We ran PBE on rhombohedral Al₂BiVO₆ (R3) and found that its theoretical density is 6.394 g cm⁻³, its nearest-neighbor distance averaged over all atoms is 1.955 Å, its lattice constant a is 5.222 Å, its c is 13.52 Å and its mean bond length between the V site and its 6 nearest neighbours is 2.076 Å.
We ran PBE on tetragonal Sr₅Si₃ (I4/mcm) and found that its average volume per atom is 32.4 Å³ per atom. Measurements on it find a volume of 32.17 Å³/atom (298 K, diffraction).
We ran PBE+rVV10L on trigonal ordered In₀.₇₅Ga₀.₂₅Se₀.₇₅S₀.₂₅ (P3m1) (-2.4% biaxial strain in the (0001) plane) and found that its effective mass of electrons is 0.11 m_e.
We ran rigid-ion Morse (force field) on rhombohedral Zn₅MgO₆ (R3) (-1.5% biaxial strain in the (10-10) plane) and found that its ΔE vs. the undeformed cell is 2.212 meV atom⁻¹ and its average of the two in-plane principal stresses (tension taken as positive) is -1.906 GPa.
When tetragonal NbTiC₂ (P4/mmm) is calculated with PET-MAD-S 1.6 (machine-learned potential), the formation enthalpy is -0.90 eV per atom.
When HgSrN (P42/mmc) is calculated with PET-MAD-S 1.6 (machine-learned potential), the lowest q = 0 optical phonon frequency ν_opt (minus sign if imaginary) is 53.23 1/cm.
When tetragonal TaYO₄ (P4̄m2) (at 6 GPa) is calculated with GW (G0W0@PBE), the calculated band gap is 3.66 eV. As measured, TaYO4 (P2/c) has an optical gap of 5.1 eV (at an unstated temperature, from absorption and luminescence, on a powder).
When rhombohedral Ti₂CN (R3̄m) (+2% biaxial strain in the (0001) plane) is calculated with LDA, the density of states within about 0.2 eV of the Fermi energy is 0.328 states/eV per atom and the mean carrier speed at the Fermi energy is 5.895 10⁵ m/s.